{"formula": "GePTe3", "sg": "No. 148", "xc": "r2SCAN+D3(BJ)", "remark": "doubtful: it relaxed to a cell whose proportions differ from the given one's by over 8%", "lowest optical phonon at the zone centre (negative if imaginary) [cm⁻¹]": 31.69}
{"formula": "Pd", "sg": "Fm-3m", "case": "+1.6% biaxial strain in the (110) plane", "xc": "mBEEF", "density of states within about 0.2 eV of the Fermi level [states/eV per atom]": 2.002, "mean Fermi velocity [10⁵ m/s]": 3.058, "Drude plasma energy (mean over directions) [eV]": 7.439, "resistivity times mean free path, ρλ (mean over directions) [10⁻¹⁶ Ω m²]": 4.581, "energy relative to the unstrained cell [meV/atom]": 3.834, "mean in-plane stress, positive in tension [GPa]": 3.082, "observed": "unstrained Pd (Fm-3m): plasma energy = 5.46 eV (Drude fit by eye to infrared optical constants)"}